Computed values

Q: What does r2SCAN meta-GGA give for cubic PbTi₂ZrO₆ (Fm-3m) (at 8 GPa)?
A: The lattice parameter a is 7.691 angstrom, the ρ is 7.157 g/cc, the mean nearest-neighbour distance is 2.082 angstrom and the average distance from the Zr site to its 12 nearest neighbors is 2.719 angstrom.

Task: estimate the HSE06+D3 result for trigonal Hf₄SnS₇Se₃ (P3m1).
Answer: lattice parameter a 3.663 angstrom, unit-cell parameter c 30.68 angstrom, ρ 6.027 g/cc, mean nearest-neighbour distance 2.565 angstrom, minimum first-shell coordination distance d_min of Se 2.655 angstrom and maximum first-shell Se–neighbour separation r_max 2.655 angstrom

Q: What does r2SCAN meta-GGA give for SrYF5 (C2/c)?
A: The lattice parameter a is 4.288 angstrom, the unit-cell edge length b is 15.66 angstrom, the unit-cell parameter c is 5.673 angstrom, the ρ is 4.741 g/cc, the mean nearest-neighbour distance is 2.296 angstrom and the β (conventional cell) is 93.12 °.

Task: estimate the DFT (PBEsol) result for tetragonal MgZn₂O₃ (I-4m2) (-1% (110) biaxial strain).
Answer: lattice parameter a 3.250 angstrom, unit-cell parameter c 13.39 angstrom, ρ 4.770 g/cc, mean nearest-neighbour distance 1.969 angstrom, minimum first-shell coordination distance d_min of Mg 1.964 angstrom and maximum first-shell Mg–neighbour separation r_max 1.964 angstrom

Task: estimate the HSE06 hybrid DFT result for orthorhombic Zn₂SnGeN₄ (Pmn2₁) (+1.5% (010) biaxial strain).
Answer: lattice parameter a 6.581 angstrom, unit-cell edge length b 5.660 angstrom, unit-cell parameter c 5.413 angstrom, ρ 6.228 g/cc, mean nearest-neighbour distance 1.939 angstrom and minimum first-shell coordination distance d_min of Zn 2.043 angstrom

Task: estimate the r2SCAN meta-GGA result for Ta2NbW8 (C2/m) (at 6 GPa).
Answer: lattice parameter a 16.23 angstrom, unit-cell edge length b 3.174 angstrom, unit-cell parameter c 7.125 angstrom, ρ 18.06 g/cc, mean nearest-neighbour distance 2.739 angstrom and minimum first-shell coordination distance d_min of W 2.732 angstrom

Q: What does r2SCAN meta-GGA give for orthorhombic Ag₃PSe₄ (Pmn2₁) (+3% (001) biaxial strain)?
A: The lattice parameter a is 8.191 angstrom, the unit-cell edge length b is 7.557 angstrom, the unit-cell parameter c is 6.501 angstrom, the ρ is 5.533 g/cc, the mean nearest-neighbour distance is 2.391 angstrom and the minimum first-shell coordination distance d_min of Se is 2.223 angstrom.

Task: estimate the r2SCAN meta-GGA result for rhombohedral In₂Ga₃P₄As (R3m).
Answer: lattice parameter a 4.005 angstrom, unit-cell parameter c 49.44 angstrom, ρ 4.625 g/cc and mean nearest-neighbour distance 2.428 angstrom

Task: estimate the r2SCAN meta-GGA result for monoclinic Fe₂P₂O₇ (P2₁/c).
Answer: lattice parameter a 4.497 angstrom, unit-cell edge length b 9.897 angstrom, unit-cell parameter c 5.471 angstrom, ρ 3.927 g/cc, mean nearest-neighbour distance 1.610 angstrom and β (conventional cell) 97.27 °

Q: What does r²SCAN+D3(BJ) give for trigonal Ti₃Se₄Te₂ (P3m1) (at 3 GPa)?
A: The lattice parameter a is 3.509 angstrom, the unit-cell parameter c is 19.21 angstrom, the ρ is 5.795 g/cc, the mean nearest-neighbour distance is 2.617 angstrom and the average distance from the Ti site to its 6 nearest neighbors is 2.618 angstrom.

Task: estimate the r2SCAN meta-GGA result for trigonal Ni₃Ag₆Sn₂Bi (P3m1).
Answer: lattice parameter a 4.470 angstrom, unit-cell parameter c 12.19 angstrom, ρ 9.993 g/cc and mean nearest-neighbour distance 2.669 angstrom

Q: What does r²SCAN+D3(BJ) give for 2H-TaS₂?
A: The lattice parameter a is 3.319 angstrom, the unit-cell parameter c is 12.10 angstrom, the ρ is 7.049 g/cc, the mean nearest-neighbour distance is 2.466 angstrom, the minimum first-shell coordination distance d_min of S is 2.466 angstrom and the maximum first-shell S–neighbour separation r_max is 2.466 angstrom.
In experiments on it, a = 3.31, c = 12.07 Å (2H) and the density is 6.86 g/cm³ (hexagonal).

Task: estimate the DFT (PBEsol) result for tetragonal Pt₅Sn₂ (P4/mmm).
Answer: lattice parameter a 3.995 angstrom, unit-cell parameter c 7.593 angstrom, ρ 16.62 g/cc and mean nearest-neighbour distance 2.730 angstrom

Q: What does r²SCAN+D3(BJ) give for orthorhombic Co₂S (Cmcm)?
A: The lattice parameter a is 3.361 angstrom, the unit-cell edge length b is 13.71 angstrom, the unit-cell parameter c is 3.519 angstrom, the ρ is 6.140 g/cc, the mean nearest-neighbour distance is 2.148 angstrom and the minimum first-shell coordination distance d_min of S is 2.141 angstrom.

Task: estimate the HSE06 hybrid DFT result for orthorhombic Ag₃AsS₄ (Pmn2₁) (at 1.5 GPa).
Answer: lattice parameter a 7.799 angstrom, unit-cell edge length b 6.940 angstrom, unit-cell parameter c 6.600 angstrom, ρ 4.897 g/cc, mean nearest-neighbour distance 2.303 angstrom and minimum first-shell coordination distance d_min of As 2.166 angstrom
Experimentally, Ag3AsS4 (Pmn21) has a = 7.801, b = 6.973, c = 6.567 Å (diffraction, on the paper's own axes).

Q: What does r2SCAN meta-GGA give for orthorhombic NbWRuNi₅ (Pmm2) (-2% (001) biaxial strain)?
A: The lattice parameter a is 3.562 angstrom, the unit-cell edge length b is 3.676 angstrom, the unit-cell parameter c is 7.414 angstrom, the ρ is 11.48 g/cc, the mean nearest-neighbour distance is 2.542 angstrom and the minimum first-shell coordination distance d_min of Ni is 2.508 angstrom.